In the lab, MgCO3 (R-3c) shows a cohesive energy of 2707.7 kJ/mol, or 5.6127 eV per atom (enthalpy of atomisation at 298 K) and a formation enthalpy of -266 kcal/mol (298 K).
Task: estimate the the RPA on formation and cohesion (on r2SCAN's orbitals) result for magnesite (magnesium carbonate).
Answer: E_coh (RPA) 5.41 eV/atom and formation energy in the random phase approximation -2.24 eV/atom

Task: estimate the the RPA on formation and cohesion (on r2SCAN's orbitals) result for dolomite-type CaSn(BO3)2.
Answer: E_coh (RPA) 5.76 eV/atom

Task: estimate the the RPA on formation and cohesion (on r2SCAN's orbitals) result for α-TiAu.
Answer: E_coh (RPA) 4.38 eV/atom

Task: estimate the the RPA on formation and cohesion (on r2SCAN's orbitals) result for Sr3AsP2 (space group P-62m).
Answer: E_coh (RPA) 3.56 eV/atom

Q: What does the RPA on formation and cohesion (on r2SCAN's orbitals) give for LiBeBO3 (space group P-1)?
A: The E_coh (RPA) is 5.68 eV/atom and the formation energy in the random phase approximation is -2.749 eV/atom.

Q: What does the RPA on formation and cohesion (on r2SCAN's orbitals) give for D019 Fe3Sn (space group P6_3/mmc)?
A: The E_coh (RPA) is 3.98 eV/atom.

Measurements on RuSe2 (Pa-3) find a cohesive energy of 4.59 eV per atom (heats of formation) and a formation enthalpy of -162.1 kJ/mol (298.15 K, static decomposition pressures).
Task: estimate the the RPA on formation and cohesion (on r2SCAN's orbitals) result for ruthenium diselenide (space group Pa-3).
Answer: E_coh (RPA) 4.31 eV/atom and formation energy in the random phase approximation -0.54 eV/atom

Q: What does the RPA on formation and cohesion (on r2SCAN's orbitals) give for Ca2AsI (space group R-3m)?
A: The E_coh (RPA) is 3.36 eV/atom and the formation energy in the random phase approximation is -1.58 eV/atom.

Q: What does the RPA on formation and cohesion (on r2SCAN's orbitals) give for SrPd2As2 (space group I4/mmm)?
A: The E_coh (RPA) is 3.67 eV/atom and the formation energy in the random phase approximation is -0.811 eV/atom.

When Sr3Al2O6 (Pa-3) is measured, the formation enthalpy is -844.79 kcal/mol (298 K).
Task: estimate the the RPA on formation and cohesion (on r2SCAN's orbitals) result for Sr3Al2O6 (space group I4/mmm).
Answer: E_coh (RPA) 5.58 eV/atom and formation energy in the random phase approximation -3.24 eV/atom

Q: What does the RPA on formation and cohesion (on r2SCAN's orbitals) give for NiCuAl (space group Cmcm)?
A: The E_coh (RPA) is 3.96 eV/atom and the formation energy in the random phase approximation is -0.38 eV/atom.

Q: What does the RPA on formation and cohesion (on r2SCAN's orbitals) give for Ca3SiBr2 (space group Immm)?
A: The E_coh (RPA) is 3.26 eV/atom and the formation energy in the random phase approximation is -1.35 eV/atom.

Experimentally, Ag2MoO4 (Fd-3m) has a formation enthalpy of -840.9 kJ/mol.
Task: estimate the the RPA on formation and cohesion (on r2SCAN's orbitals) result for spinel silver(I) molybdate.
Answer: E_coh (RPA) 4.28 eV/atom and formation energy in the random phase approximation -1.19 eV/atom

Task: estimate the the RPA on formation and cohesion (on r2SCAN's orbitals) result for PtAu2 (space group P-3m1).
Answer: E_coh (RPA) 4.01 eV/atom and formation energy in the random phase approximation 0.038 eV/atom

Task: estimate the the RPA on formation and cohesion (on r2SCAN's orbitals) result for Mg5Te4S (space group Immm).
Answer: E_coh (RPA) 2.99 eV/atom and formation energy in the random phase approximation -1.14 eV/atom

Q: What does the RPA on formation and cohesion (on r2SCAN's orbitals) give for delafossite CuAlO2 (space group R-3m)?
A: The E_coh (RPA) is 5.22 eV/atom and the formation energy in the random phase approximation is -2.37 eV/atom.